With SevenNet-l3i5 (machine-learned potential), we obtain for Mg5Ga4Al4 [I4/m, No. 87] a volume per atom of 19 A^3/atom.

With MACE-MPA-0 (machine-learned potential), we obtain for VPtGa [I4mm, No. 107] a volume per atom of 14 A^3/atom.

With HISS, we obtain for BaEu2Cu6Al3 [C2/m, No. 12] a volume per atom of 22 A^3/atom.

Calculations on Au4Cu2Li3 [C2/m, No. 12] with PET-OMAD-S (machine-learned potential) yield a volume per atom of 14 A^3/atom.

Calculations on Rb2BaCd2SeS3 [Cm, No. 8] with PET-MAD-S 1.6 (machine-learned potential) yield a volume per atom of 32 A^3/atom.

Calculations on In2Al2P3Sb [Cm] with DFT (r2SCAN) yield a volume per atom of 25 A^3/atom.

With DFT-PBEsol, we obtain for Pd2Cu2Ag3 [Cm, No. 8] a volume per atom of 15 A^3/atom.

With PET-OMat-S (machine-learned potential), we obtain for Au8AgZn6 [R-3] a volume per atom of 18 A^3/atom.

With EAM (force field), we obtain for TaTi3Cu3 [P6mm, No. 183] a volume per atom of 15 A^3/atom.

With MACE-MPA-0 (machine-learned potential), we obtain for VInGa3 [R-3m] a volume per atom of 21 A^3/atom.

Calculations on Cd2Zn2S3Se [Cm, No. 8] with DFT (r2SCAN) yield a volume per atom of 23 A^3/atom.

With hybrid DFT (HSE06), we obtain for Sc4SbTeSe2 [P2/m, No. 10] a volume per atom of 23 A^3/atom.

Measurements on Lu2Ge2O7 (P41212) find a volume of 12.57 Å³/atom (diffraction). Calculations on Lu2Ge2O7 [C2/m] with mBEEF yield a volume per atom of 14 A^3/atom.

With rVV10, we obtain for Hf2TaSe6 [C2/m, No. 12] a volume per atom of 25 A^3/atom.

Calculations on Ta3Te4 [P6_3/m, No. 176] with MACE-MPA-0 (machine-learned potential) yield a volume per atom of 26 A^3/atom.

Calculations on Cu8Sn [I4/mmm, No. 139] with PET-OMAD-S (machine-learned potential) yield a volume per atom of 12 A^3/atom.